{"formula": "orthorhombic Ba2SrZnS4", "sg": "Cmmm", "xc": "WC", "calculated band-gap energy [eV]": 1.01}
{"formula": "trigonal ordered K0.5Li2.5Bi", "sg": "P3m1", "xc": "r2SCAN+D3(BJ)", "calculated band-gap energy [eV]": 0.41}
{"formula": "orthorhombic ordered Ga0.5Al0.5As", "sg": "Pmm2", "xc": "HSE", "calculated band-gap energy [eV]": 2.01}
{"formula": "hexagonal Cd3STe2", "sg": "P63mc", "xc": "HSE", "calculated band-gap energy [eV]": 1.01}
{"formula": "monoclinic Bi2Se3", "sg": "P21/m", "expt.": "Bi2Se3 (quintuple-layer structure, R-3m): band gap = 0.3 eV (ARPES)", "xc": "HSE", "calculated band-gap energy [eV]": 1.53}
{"formula": "tetragonal AgAl", "sg": "P4/mmm", "xc": "AM05", "calculated band-gap energy [eV]": 0.00}
{"formula": "monoclinic ordered Hg0.25Zn0.75S", "sg": "Cm", "xc": "PBEsol+D3(BJ)", "calculated band-gap energy [eV]": 1.21}
{"formula": "As2O3", "sg": "P31c", "case": "at 7.5 GPa", "expt.": "As2O3 (monoclinic, P21/c) at ambient pressure: band gap = 4.0 eV", "xc": "HSE", "calculated band-gap energy [eV]": 3.56}
{"formula": "tetragonal Ta5Cr", "sg": "P4/mmm", "xc": "rev-vdW-DF2", "calculated band-gap energy [eV]": 0.00}
{"formula": "monoclinic Y2C3N6", "sg": "C2/m", "case": "+2.4% biaxial strain in (001), no Poisson relaxation", "xc": "HSE", "calculated band-gap energy [eV]": 3.66}
{"formula": "gamma-TaNO", "case": "+2.4% biaxial strain in (100), no Poisson relaxation", "expt.": "unstrained TaNO (C2/m): optical gap = 2.15 eV (roughly, at an unstated temperature)", "xc": "optB86b-vdW", "calculated band-gap energy [eV]": 1.97}
{"formula": "monoclinic Al3BNP3", "sg": "Cm", "case": "pressure: 4 GPa", "xc": "HSE", "calculated band-gap energy [eV]": 0.81}
{"formula": "K2NiF4-type Ca2SiO4", "xc": "HSE", "calculated band-gap energy [eV]": 6.15}
{"formula": "perovskite KZnF3", "xc": "HSE", "calculated band-gap energy [eV]": 6.26}
{"formula": "hexagonal Ti3Ru3GeSi2", "sg": "P-62m", "xc": "r²SCAN", "calculated band-gap energy [eV]": 0.00}
{"formula": "monoclinic AgIn2NiBiSb", "sg": "C2", "case": "pressure: 4 GPa", "xc": "PBEsol+DMFT", "calculated band-gap energy [eV]": 0.00}